Calculated properties

MgNi₂O₄ [I4₁/a] (spins ferromagnetic) was studied in rSCAN, where its largest spin moment on one atom equals 0.850 μB.

Within DFT-PBEsol, Li3CrO8 [I-42m] is found to have a largest spin moment on one atom of 1.042 μB, a magnetocrystalline anisotropy (positive for an easy axis) of 0.001 meV/atom, a magnetocrystalline anisotropy per volume (positive for an easy axis) of 0.013 MJ/m³ and an orbital moment of the most magnetic element of -0.024 μB.

CuF₆MgNa₂ [R3] was studied in DFT-PBEsol, where its largest spin moment on one atom equals 0.781 μB.

Within r2SCAN+rVV10, In₃MnSr [Pm3̄m] is found to have a largest spin moment on one atom of 3.189 μB.

GdHO [R3̄m] (on the lattice of AcOH) was studied in r2SCAN+SOC, where its largest spin moment on one atom equals 6.701 μB and its largest orbital moment on one atom, in size equals 0.005 μB.

Within DFT-PBEsol, F₆NiPd [R3̄] (spins up-down-up-down) is found to have a largest spin moment on one atom of 1.515 μB and an energy relative to the parallel start of 3.503 meV per Ni atom.

BaC₂CoO₆ [R3̄m] (spins alternating (10-10) planes) was studied in DFT-PBEsol, where its largest spin moment on one atom equals 2.519 μB and its energy relative to the ferromagnetic start equals -52.58 meV per Co atom.

C₂PdU₂ [I4/mmm] was studied in DFT-PBEsol (remark: doubtful), where its largest spin moment on one atom equals 0.922 μB.

In the lab, NaO3U (Pnma) shows an ordered moment of 0.2 μB (for U, roughly, at a low temperature, by neutron diffraction, on a powder). NaO₃U [Pm3̄m] was studied in hybrid DFT (HSE06), where its largest spin moment on one atom equals 0.857 μB.

Within r2SCAN+D3(BJ), C₆H₁₅Cl₃CuN₂O [Pna2₁] (at 0.5 GPa) is found to have a largest spin moment on one atom of 0.633 μB.

Within mTASK, HfZrMoTiO8 [P222] is found to have a largest spin moment on one atom of 1.773 μB.

Within SCAN+rVV10, GeMnO₂ [Cmc2₁] (-1% biaxial strain in the (010) plane) is found to have a largest spin moment on one atom of 4.370 μB.